First-principles data

potassium gallium hydride K2GaH5 [No. 123] by MS2 => atomic volume 15.3 Å³ per atom
RuPtCoNi5 [P4/mmm] by DFT-PBEsol => bulk modulus B_0 244 GPa
AlAgZn intermetallic [No. 187] by LDA (VWN) (remark: doubtful) => average band velocity magnitude at E_F 8.617 10⁵ m/s
ZrAu3 intermetallic [No. 194] by DFT-r2SCAN => formation energy from the elements -0.46 eV atom⁻¹
Zn7Se4S2Te [No. 8], +1.8% shear deformation between [001] and [010] by DFT-HSE06 => theoretical electronic band gap 1.86 eV
Sn2STe3 [No. 8] by rVV10 => average DOS within approximately ±0.2 eV of the Fermi level 0.301 states/eV per atom
MgLaZn intermetallic [No. 189] by PET-OMat-S (machine-learned potential) => bulk modulus B_0 41 GPa
titanium vanadium aluminum carbide Ti2VAlC2 [No. 156], keeping the Ti2NbAlC2 lattice by DFT-HSE06 => average DOS within approximately ±0.4 eV of the Fermi level 0.280 states/eV per atom
Zn4S3Te [R3m], -1.5% uniaxial strain along [0001] by Stillinger-Weber (force field) => lowest ω_opt(Γ) (< 0 if imaginary) 57.82 1/cm
WZ indium phosphide, under biaxial strain of -0.8% in the (11-20) plane by DFT (LDA) => theoretical minimum vertical band gap 0.456 eV [measured: InP (P63mc): band gap = 1.42 eV (nanostructure, 300 K, photoluminescence)]
HfZrIn [I4mm] by r2SCAN+SOC => average DOS within approximately ±0.2 eV of the Fermi level 0.928 states/eV per atom, average band velocity magnitude at E_F 3.774 10⁵ m/s
InAlSb2 [P-4m2] by M06-SX => theoretical electronic band gap 1.32 eV
La2Ni2Al intermetallic [No. 71] by DFT-r2SCAN => lowest ω_opt(Γ) (< 0 if imaginary) 73.98 1/cm
NbFe2In intermetallic [No. 225], +2% biaxial strain in (110), no Poisson relaxation by DFT-PBEsol => lowest ω_opt(Γ) (< 0 if imaginary) 169.1 1/cm
LaAl3 (lanthanum trialuminide) [No. 221] by DFT-HSE06 => theoretical electronic band gap 0.00 eV
barium lutetium silver oxide Ba2LuAgO4 [No. 123], keeping the Ba2ScAgO4 lattice by MACE-MPA-0+D3(BJ) (machine-learned potential) (remark: without LO-TO splitting) => highest optical phonon frequency at Γ 674 1/cm
Li2BaGeSe2S2 [Fmm2] by PET-OMAD-S (machine-learned potential) => shear modulus (VRH average) 20.23 GPa, isotropic Young's modulus in the Voigt–Reuss–Hill (VRH) scheme 51.34 GPa, ν_VRH 0.269, longitudinal wave velocity of the polycrystalline aggregate 4.020 km s⁻¹, isotropic aggregate V_S 2.261 km s⁻¹, Θ_D (elastic) 261.9 K
PbSi5C4Ge2 [No. 156] by vdW-DF-cx => average DOS within approximately ±0.4 eV of the Fermi level 0.160 states/eV per atom
theta-manganese mononitride, ε = +3% along [110], all other strain components zero by DFT-HSE06 => average DOS within approximately ±0.4 eV of the Fermi level 0.209 states/eV per atom, largest single-site spin moment (m_max) 3.765 μB, E(ε) − E(0) 8.661 meV per atom, uniaxial stress (+ tensile, − compressive) 8.447 GPa [measured: unstrained MnN (theta-MnN, tetragonally distorted NaCl type, I4/mmm): ordered moment = 3.3 μB (for Mn, 300 K, neutron powder diffraction)]
B11 TiAu, uniaxial [001] strain of +0.8% by PBEsol+DMFT => theoretical electronic band gap 0.00 eV
Ru2Rh4In5Ga intermetallic [No. 107] by PET-OMat-S (machine-learned potential) => shear modulus (VRH average) 61.74 GPa, isotropic Young's modulus in the Voigt–Reuss–Hill (VRH) scheme 163.3 GPa, highest Γ-point phonon frequency of the simulation cell 216.5 1/cm, mixing enthalpy with respect to P4/mmm RuRh2Ga3 and P4/mmm RuRh2In3 19.66 meV per atom, ν_VRH 0.323, longitudinal wave velocity of the polycrystalline aggregate 4.721 km s⁻¹
Pb3HgSnS5 [R3m] by DFT-PBEsol (remark: doubtful: the cell is unstable against strain in DFT) => second-order elastic constant C11 59.61 GPa, second-order elastic constant C12 83.71 GPa, second-order elastic constant C13 50.59 GPa, second-order elastic constant C33 87.32 GPa, second-order elastic constant C44 -26.80 GPa
Al3Ga2P3Se3 [Pmm2] by HSEsol => theoretical electronic band gap 1.71 eV
ScPtAl intermetallic [No. 189], keeping the ScPtGa lattice by DFT-HSE06 => theoretical electronic band gap 0.00 eV
platinum titanium gallium germanide Pt4TiGa3Ge4 [No. 215] by DFT-r2SCAN => lowest ω_opt(Γ) (< 0 if imaginary) 80.20 1/cm
silver bromide AgBr3 [No. 166] by BEEF-vdW => lowest ω_opt(Γ) (< 0 if imaginary) 43.55 1/cm
Sb2S2Se [No. 166], pressurized to 4.5 GPa by r2SCAN+D3(BJ) => lowest ω_opt(Γ) (< 0 if imaginary) 63.10 1/cm
MnAu2 intermetallic [No. 139] by DFT-HSE06 => average DOS within approximately ±0.2 eV of the Fermi level 0.301 states/eV per atom, spin polarization near the Fermi level -21.84 %, largest single-site spin moment (m_max) 4.440 μB [measured: ordered moment = 3.6 μB (powder, for Mn, 0 K, neutron diffraction)]
cadmium nitride CdN6 [No. 5] by DFT-HSE06 => lowest ω_opt(Γ) (< 0 if imaginary) 57.22 1/cm
scandium gallium aluminum oxide ScGa2AlO6 [No. 12] by DFT-HSE06 => mean bond length between the Ga site and its 5 nearest neighbours 1.987 Å
BaSrPdAg [Amm2] by PET-OMat-S (machine-learned potential) => bulk modulus B_0 27 GPa
TaIrRhZn [I-4m2], +0.75% uniaxial strain along [001] by DFT-r2SCAN => length of lattice vector a 4.090 Å, cell length c 7.024 Å, density ρ 15.30 g/cm3, mean nearest-neighbour (NN) spacing 2.696 Å, minimum first-shell coordination distance d_min of Rh 2.696 Å, maximum distance from Rh to its first-shell neighbors 2.892 Å